Measurements on Sb2Se3 (Pnma) find a band gap of 1.2 eV (orthorhombic). Within r²SCAN+rVV10 with independent particles and HSE06's gap, where absorption reaches 1 per μm, antimonselite (Sb2Se3) (structure from r2SCAN with the rVV10 vdW correction) is found to have a theoretical optical (excitonic) gap of 1.50 eV.
When FeOCl (Pmmn) is measured, the volume is 16.47 Å³/atom (diffraction). Within PBE0, FeOCl (space group Pmmn) is found to have an atomic volume of 18.4 Å³ per atom.
monoclinic EuPO4 was studied in rVV10, where its m_spin(Eu) equals 6.04 μ_B.
A15 Nb3Al (space group Pm-3n) was studied in DFT-PBEsol, where its atomic volume equals 17.0 Å³ per atom.
In the lab, Ca3Al2Si3O12 (Ia-3d) shows a C44 of 104.6 GPa (grossular, garnet, single crystal, 298 K, 99 mol% grossular). Ca3Al2Si3O12 (space group Ia-3d) was studied in DFT-r2SCAN, where its elastic modulus C33 equals 325 GPa, its elastic modulus C44 equals 104 GPa and its elastic modulus C66 equals 104 GPa.
As measured, Na2SO4 (Fddd) has a static permittivity of 7.9 (298 K). Within r²SCAN0, thenardite (Na2SO4) (space group Fddd) is found to have an ε(0) of 5.2.
Experiment gives AlTiNi2 (Fm-3m) a = 5.87 Å. AlTiNi2 (space group Fm-3m, cubic) was studied in HSEsol, where its lattice constant a equals 5.795 Å.
Within DFT-HSE06, farringtonite Mg3P2O8 is found to have a theoretical smallest direct band-gap energy Eg,dir of 7.11 eV.
bcc V was studied in DFT-HSE06, where its m_spin(V) equals 0.59 μ_B.
Mo2N (space group I4_1/amd, tetragonal) was studied in DFT-r2SCAN, where its elastic modulus C33 equals 420 GPa, its elastic modulus C44 equals 45.3 GPa and its elastic modulus C66 equals 162 GPa.
Within BEEF-vdW, Fe2P (space group P-62m, hexagonal) is found to have an elastic modulus C33 of 305 GPa, an elastic modulus C44 of 108 GPa and an elastic modulus C66 of 101 GPa.
Within RPBE, chalcopyrite ZnSnAs2 (space group I-42d) is found to have a bulk modulus B of 48 GPa.
In experiments on BaSe (Fm-3m), the electronic permittivity is 4.97 (rock-salt). Within r²SCAN+rVV10 with independent particles and HSE06's gap, B1 BaSe (structure from r2SCAN with the rVV10 vdW correction) is found to have an electronic part of the relative permittivity (εel) of 4.78.
Experiment gives CaMgSi (Pnma) a volume of 22.93 Å³/atom (296 K, diffraction). CaMgSi (space group Pnma) was studied in PBE+D3, where its atomic volume equals 21.9 Å³ per atom.
Experimentally, Sn2S3 (Pnma) has a formation enthalpy of -263.59 kJ/mol (298 K). Within BEEF-vdW, ottemannite Sn2S3 is found to have a formation enthalpy of -0.44 eV/atom.
Experimentally, Ta4CaO11 (P6322) has a volume of 12.81 Å³/atom (diffraction). Within vdW-DF3-opt2, calciotantite (Ta4CaO11) is found to have an atomic volume of 12.9 Å³ per atom.
Experiment gives ScPO4 (I41/amd) an optical gap of 7.0 eV (single crystal, excitonic). Within LAK, pretulite (ScPO4) is found to have a theoretical energy gap of 5.19 eV.
Within rev-vdW-DF2, CrSc3O6 (space group R-3, rhombohedral) (remark: without LO-TO splitting) is found to have a maximum zone-center phonon frequency (no LO-TO splitting) of 674 cm^-1.
Experimentally, CaC2 (I4/mmm) has a = 3.89, c = 6.38 Å. Within vdW-DF2, CaC2 (space group I4/mmm, tetragonal) is found to have a lattice constant a of 3.940 Å and a unit cell dimension c of 6.430 Å.
When Bi12SiO20 (I23) is measured, the volume is 15.63 Å³/atom (diffraction). Bi12SiO20 (space group I23) was studied in DFT (LDA), where its atomic volume equals 14.9 Å³ per atom.
As measured, WSe2 (P63/mmc) has a smallest direct gap of 1.69 eV (as the energy of the A exciton, extrapolated to 0 K, by reflectance contrast spectroscopy, on a flake 20 nm thick). 2H-WSe2 (structure from r2SCAN with the rVV10 vdW correction) was studied in QSGW with the vertex, where its theoretical smallest direct band-gap energy Eg,dir equals 1.85 eV.
In experiments on CrCl2 (Pnnm), the formation enthalpy is -395.4 kJ/mol (orthorhombic, 298 K). CrCl2 (space group Pnnm, orthorhombic) was studied in rev-vdW-DF2, where its formation enthalpy equals -1.08 eV/atom.
As measured, K2CaC2O6 (R-3m) has a bulk modulus of 48.8 GPa (single crystal, 298 K, single-crystal synchrotron XRD in helium to 6 GPa). Within vdW-DF2, Reuss's bound, as under hydrostatic pressure, bütschliite K2CaC2O6 is found to have a bulk modulus B of 46 GPa.
MnCu6La4S10 (space group P-1, triclinic) was studied in BEEF-vdW, where its net magnetic moment μ equals 0.24 μB per atom.